Within DFT (PBE), trigonal GeSi2C3 (P3m1) is found to have an average volume per atom of 11.1 Å³ per atom.

Within PET-OMat-S (machine-learned potential), orthorhombic ordered Zr0.5Ti0.5O2 (Pmn21) (-0.5% biaxial strain in the (001) plane) is found to have an average volume per atom of 11.8 Å³ per atom.

Within r2SCAN meta-GGA, hexagonal WN (P63/mmc) is found to have an average volume per atom of 10.1 Å³ per atom. Experiment gives WN (P-6m2) a volume of 10.23 Å³/atom (diffraction).

tetragonal Pb2BiNbO6 (P4/mmm) was studied in SevenNet-l3i5 (machine-learned potential), where its average volume per atom equals 15.6 Å³ per atom.